marcasite-type osmium ditelluride by r2SCAN meta-GGA → average volume per atom 23.2 A^3/atom [experiment: OsTe2 (Pa-3): volume 21.81 Å³/atom (diffraction)]
CaCd3O4 (#65) by HSE06 hybrid DFT → average volume per atom 13.2 A^3/atom
Li2ZnSiTe4 (I-42m) by r2SCAN meta-GGA → average volume per atom 28.9 A^3/atom
Sr6Nb2O11 (#1) by r2SCAN+rVV10 → average volume per atom 15.2 A^3/atom
beta-mercury(II) chromate by r2SCAN meta-GGA → average volume per atom 15.0 A^3/atom
RuSi4P4 (P1) by r2SCAN meta-GGA → average volume per atom 16.8 A^3/atom
ZrCu2Cd (#225) by r2SCAN meta-GGA → average volume per atom 16.0 A^3/atom
CuGaSiSe4 (#82) by r2SCAN meta-GGA → average volume per atom 23.3 A^3/atom
Ba2ZnSb2 (Ibam) by r2SCAN+rVV10 → average volume per atom 35.5 A^3/atom [experiment: volume 35.37 Å³/atom (200 K, diffraction)]
orthorhombic calcium zirconium trioxide by PBE0 → average volume per atom 12.8 A^3/atom [experiment: volume 12.87 Å³/atom (diffraction)]
Sc3Te2Se (#12) by r2SCAN meta-GGA → average volume per atom 23.8 A^3/atom
WMo2NiB3 (#63) by r2SCAN meta-GGA → average volume per atom 10.2 A^3/atom